compound & space group & functional & modulus of rigidity [GPa] & elastic modulus (E) [GPa] & transverse contraction ratio & crystal density [g/cm3] & bulk modulus under hydrostatic loading [GPa] & elastic anisotropy index Aᵁ & expt. \\
\hline
IrLiK$_3$O$_4$ & C2/c & r2SCAN & 17.7 & 46.7 & 0.32 & 4.31 & 42.9 & 3.0 & - \\
Co$_2$Ti$_3$SbP$_6$O$_{24}$ & P1 & r2SCAN+U & 46.0 & 121 & 0.32 & 3.55 & 108 & 0.54 & - \\
niobium digermanide & P6$_2$22 & r2SCAN & 116 & 278 & 0.20 & 8.15 & 153 & 0.09 & density = 8.2 g/cm³ (CrSi2 type, x-ray density) \\
HfNbCu & P4/nmm & r2SCAN & 57.4 & 152 & 0.33 & 10.8 & 145 & 0.06 & - \\
ZnPdDy & P-62m & r2SCAN & 26.3 & 72.6 & 0.38 & 9.60 & 98.2 & 0.24 & - \\
CoFeRh4S8 & F-43m & r2SCAN & 48.2 & 125 & 0.30 & 5.43 & 106 & 0.00 & - \\
V2Se3 & P21/m & r2SCAN & 41.6 & 102 & 0.23 & 5.62 & 62.0 & 0.23 & - \\
Si$_2$BP & I-42d & r2SCAN & 106 & 247 & 0.17 & 2.67 & 126 & 0.23 & - \\
Pt$_2$CoNb & Pmmn & r2SCAN & 102 & 269 & 0.32 & 15.3 & 243 & 0.34 & - \\
AgCa$_3$O$_4$ & Pm-3m & r2SCAN & 69.6 & 175 & 0.26 & 4.54 & 122 & 0.06 & - \\
Fe$_4$ZrP$_{12}$ & Im-3 & r2SCAN & 135 & 320 & 0.19 & 4.95 & 171 & 0.02 & - \\
Ag$_2$Sr$_2$SeSF$_2$ & P4mm & r2SCAN & 30.2 & 77.8 & 0.29 & 5.75 & 61.1 & 0.30 & - \\
Au$_2$RhHf & P4/nmm & r2SCAN & 58.7 & 159 & 0.35 & 16.4 & 178 & 0.74 & - \\
SrBa$_3$Sb$_2$ & Immm & r2SCAN+rVV10 & 15.8 & 39.8 & 0.26 & 4.93 & 27.2 & 0.65 & - \\
Au$_4$MnZr & P4/mmm & r2SCAN & 40.1 & 110 & 0.37 & 14.4 & 142 & 3.0 & - \\
Ir$_9$Ta$_2$Ti & P4/mmm & r2SCAN & 215 & 532 & 0.24 & 20.2 & 340 & 0.39 & - \\
BaMgAu2Si2 & P-3m1 & r2SCAN & 39.0 & 100 & 0.29 & 7.83 & 75.2 & 0.55 & - \\
C$_{14}$H$_{12}$Cl$_2$N$_2$O & P-1 & r2SCAN+rVV10 & 4.6 & 12.4 & 0.34 & 1.52 & 12.2 & 3.3 & - \\
Sc$_3$YO$_6$ & P2$_1$/m & r2SCAN & 91.3 & 235 & 0.29 & 4.61 & 181 & 0.46 & - \\
Zn$_7$Pd$_3$ & C2/m & r2SCAN & 37.3 & 102 & 0.37 & 9.25 & 133 & 3.5 & - \\
ZrTiO4 & P2/c & r2SCAN & 87.1 & 228 & 0.31 & 5.30 & 186 & 0.95 & ZrTiO4 (alloy, Pbcn): Young's modulus = 161 GPa (impulse excitation on ceramics of several porosities); ZrTiO4 (columbite-type (alpha-PbO2), disordered cations, Pbcn): bulk modulus = 144 GPa (ceramic, 300 K, high-pressure x-ray diffraction); ZrTiO4 (orthorhombic, Pbcn): density = 5.15 g/cm³ (theoretical density from unit cell) \\
In$_3$AgPd$_2$Y$_2$La & Amm2 & r2SCAN & 32.9 & 87.3 & 0.33 & 7.86 & 83.0 & 0.95 & - \\
Mo$_{15}$W & Cmmm & r2SCAN & 131 & 339 & 0.30 & 10.8 & 276 & 0.23 & - \\
Sn$_2$Nb$_3$Ta$_3$ & R32 & r2SCAN & 23.8 & 68.5 & 0.44 & 11.8 & 181 & 3.8 & - \\